First-principles data

* In3 Ni1 Pd1 (space group P-3m1, trigonal), (11-20)-oriented surface, 8.9 Å thin film: r2SCAN surface energy σ 0.97 J/m^2
* Ga1 In1 S3 (space group Cmc21, orthorhombic): LAK calculated min. direct gap 2.857 eV; vs experiment: Ga1 In1 S3 (P61): band gap = 2.73 eV (imaging spectroscopic ellipsometry)
* Pt4 Se10 Sn1 (space group P-3m1, trigonal), neutral Pt interstitial, 45 atoms/cell: rVV10 (remark: doubtful: the cells may differ in a second way, such as a distortion that only some of them made, so their differences needn't come from the stated change) electronic density of states near the Fermi level (within about 0.4 eV) 0.328 states/eV per atom
* Nb3 Tl1 V2 (space group Cmmm, orthorhombic): PET-OMat-S (machine-learned potential) volume per atom 17.5 Å³ per atom
* Mo3 Se4 Te4 W1, sheet: LDA (remark: doubtful) valence band maximum below the vacuum level 5.74 eV
* Ba1 Ni2 Si1 (space group R-3m, rhombohedral), (11-20)-oriented surface, 12.0 Å thin film: PBEsol E_vac − EF 2.90 eV
* Au1 Ga3 Ti4 (space group P4/mmm, tetragonal), Sn incorporated on the Ga sublattice (site 2 of 2), 1 in every 12 substituted: r²SCAN+SOC (remark: doubtful: it includes the strain energy of another functional's geometry) substitution energy 0.70 eV
* Au1 Ga1 Ni2 (space group P4/mmm, tetragonal), Pb incorporated on the Ga sublattice, 1 in every 8 substituted: r2SCAN substitution energy 1.60 eV
* F6 Ra1 Sn1 (space group R-3, rhombohedral), neutral He in an interstitial position, 24 atoms/cell: HISS calculated width of the largest electronic gap close to EF 8.926 eV, calculated electronic gap between occupied and empty levels 8.926 eV
* H1 Se2 Y1 (space group P21/m, monoclinic): HSE06+D3 cell length a 5.613 Å, b-axis lattice constant 4.155 Å, c-axis length 8.490 Å, density ρ 4.157 g cm⁻³, ⟨dNN⟩ 2.143 Å, cell angle beta (conventional cell) 90.69 degrees
* Sr2RuH6 (space group Fm-3m): HISS calculated band gap Eg 4.34 eV
* TaCuGa2 (space group P4/mmm), Hg substituting for Ga, 1 in 16: vdW-DF-cx electronic density of states near the Fermi level (within about 0.4 eV) 0.247 states/eV per atom
* In12 Sc1 Sr3 (space group P4/mmm, tetragonal), neutral Sr vacancy (site 2 of 2), 32 atoms/cell: r2SCAN mean radial displacement of the defect's first coordination shell (positive outward) -0.167 Å, maximum displacement of a host atom from its unrelaxed position 0.286 Å
* Fe1 Ni6 Pd1 (space group P-6m2, hexagonal), neutral Ni vacancy (site 2 of 2), 24 atoms/cell: BEEF-vdW electronic density of states near the Fermi level (within about 0.4 eV) 1.200 states/eV per atom, spin polarization around the Fermi energy -65.31 %, net spin magnetic moment per cell 19.97 μB, maximum site-projected spin moment 2.921 μB
* Y3AlSe2, (001) film, about 13 Å thick (on the ordered crystal's own axes), with Lu for the outermost Y: HSE12s electronic density of states near the Fermi level (within about 0.2 eV) 0.157 states/eV per atom
* L12 NbIr3, Pb incorporated on the Ir sublattice, 1 in every 24 substituted: r²SCAN+SOC electronic density of states near the Fermi level (within about 0.4 eV) 0.400 states/eV per atom
* δ-tungsten carbide, Re incorporated on the W sublattice, 1 in every 18 substituted: PBEsol electronic density of states near the Fermi level (within about 0.4 eV) 0.136 states/eV per atom
* Ti4Pt4GeSi3 (space group R3m): PBEsol calculated width of the largest electronic gap close to EF 0.887 eV, calculated electronic gap between occupied and empty levels 0.887 eV
* NaLi2Au3C6 (space group R32): HSE06 calculated band gap Eg 2.19 eV
* Ir2Cu3 (space group R-3m), (10-11) surface, 4.6 Å film: PBEsol electronic density of states near the Fermi level (within about 0.2 eV) 1.015 states/eV per atom
* Ag1 Au3 Ca1 P2 (space group Amm2, orthorhombic): PET-MAD-S 1.6 (machine-learned potential) (remark: doubtful: the cell and its end members may not have kept one structure) energy of mixing ΔE_mix (reference states: CaAg4P2 and CaAu4P2, both in space group P42/mnm) -10.72 meV atom⁻¹
* ordered SnS0.5Se0.5 (space group Pmc21, orthorhombic), sheet, 4 monolayers: r²SCAN+rVV10 (remark: doubtful) valence band maximum below the vacuum level 4.61 eV
* Ni6 Pt5 (space group P1, triclinic), neutral Ni vacancy (site 5 of 6), 33 atoms/cell: HSE06 electronic density of states near the Fermi level (within about 0.4 eV) 0.325 states/eV per atom, spin polarization around the Fermi energy -31.00 %, net spin magnetic moment per cell 23.32 μB, maximum site-projected spin moment 1.327 μB
* F8 Ni2 Sr1 Zn1 (space group Cmmm, orthorhombic), (0 1 0)-oriented surface, 10.5 Å thin film: r²SCAN+rVV10 calculated band gap Eg 2.44 eV